Calculated properties

| Crystal | Symmetry | Theory | Result | expt. |
|---|---|---|---|---|
| HoCuS2 | Pnma, orthorhombic | r2SCAN meta-GGA | volume 20 Å³ per atom | volume 20.76 Å³/atom (diffraction) |
| MnMoSeO6 | P2_12_12, orthorhombic | r²SCAN+U+rVV10 | calculated least direct gap 2.64 eV | - |
| monoclinic zirconium dioxide | - | evGW0 from r²SCAN | least direct gap by evGW0 5.85 eV | smallest direct gap 5.3 eV (monoclinic, electron energy loss spectroscopy) |
| Bi2WO4(TeO3)2 | C2/c, monoclinic | r2SCAN meta-GGA | electronic permittivity by r2SCAN 5.33 | - |
| RbCrUO6 | P2_1/c, monoclinic | r²SCAN+U | magnetic moment 0.0 μB per atom | - |
| PrIr2Zn4 | P4_2/mnm, tetragonal | r2SCAN meta-GGA | volume 17 Å³ per atom | - |
| Wadsley–Roth Nb9VO25 | - | r²SCAN, with faces that a learned potential relaxed and DFT didn't | formation energy of a 5 nm particle, from slabs that a learned potential relaxed and DFT didn't -2.737 eV per atom | - |
| Pd6Se | Pnma, orthorhombic | r²SCAN+rVV10 | magnetic moment 0.0 μB per atom | - |
| Ag2MgSnTe4 | I-4, tetragonal | r²SCAN+rVV10 | calculated least direct gap 0.65 eV | - |
| Ba7GeTa16O48 | P31m, trigonal | GGA-PBEsol | density 7.04 g/cm³; energy above competing phases 28 meV/atom | - |
| Ca3Ti2O7 | Cmc2_1, orthorhombic | r²SCAN, of the electrons alone, at long wavelengths | birefringence 0.043; refractive index 2.209 | refractive index 2.22 (at 589 nm, greatest principal value) |
| Ag32Sn7IrSe32 | Cm, monoclinic | r²SCAN+rVV10 | bulk modulus 43 GPa | - |